crystal	symmetry	system	method	result	measured
Re2WTiTe8	Pm	at 1.5 GPa	PBE+D3(BJ)	length of lattice vector a 6.294 Å; b-axis lattice constant 3.433 Å; c lattice constant 13.08 Å; density ρ 9.583 g/cm3; mean nearest-neighbour (NN) spacing 2.706 Å; minimum first-shell distance around W 2.686 Å	-
SnGeSTe	R3m	+3.38% shear strain between [1-100] and [0001]	r2SCAN+rVV10	mean nearest-neighbour (NN) spacing 2.761 Å; minimum first-shell distance around Sn 2.716 Å; longest Sn bond length in the first coordination shell 2.732 Å	-
Ti2NbCo9	Cmmm	+3.6% uniaxial strain along [100]	GGA-PBEsol	density of electronic states g(E) within roughly 0.4 eV on either side of the Fermi level 1.356 states/eV per atom; elastic strain energy 13.88 meV/atom; uniaxial stress σ (positive in tension) 10.84 GPa	-
Li2TaNbO6	R3	-0.75% biaxial strain in the (0001) plane	GGA-PBE	average volume per atom 10.7 Å³/atom	-
Co2FeAl	Cmmm	Cmmm order with 50% unlike pairs	GGA-PBEsol	spin polarisation near the Fermi level -1.56 %; highest spin moment of any atom 2.774 μB	CoFe0.5Al0.5 (Pm-3m): ordered moment 2.68 μB (film, 10 nm, for Fe, 300 K, XMCD sum rules)
Ba2ZrTiO6	P4/mmm	-2.4% biaxial strain in the (001) plane	GGA-PBEsol	electron effective mass m* 0.56 mₑ	-
InGa2N3	P63mc	-	HSE06@PBE	theoretical minimum direct band gap 1.654 eV	-
ordered Sn1.5Ge1.5N4	R3	+1.6% biaxial strain in the (0001) plane, other dimensions held	GGA-PBE	elastic strain energy 5.768 meV/atom; average in-plane stress (tensile positive) 4.487 GPa	-
CaAu5	F-43m	-	GGA-PBE	length of lattice vector a 7.861 Å; density ρ 14.02 g/cm3; mean nearest-neighbour (NN) spacing 2.935 Å	a = 7.747 Å (C15b)
tetragonal SrZrO3	I4/mcm	-2.4% biaxial strain in the (001) plane	rigid-ion Morse (force field)	elastic strain energy 18.31 meV/atom; average in-plane stress (tensile positive) -9.090 GPa	-
MnAuNiIn	F-43m	+1.12% shear strain between [110] and [001]	vdW-DF	net magnetization 1.00 μB per atom	-
alpha-CsCl	Pm-3m	-	LDA	static dielectric constant 7.3	static permittivity 7.2 (infrared reflectivity oscillator fit)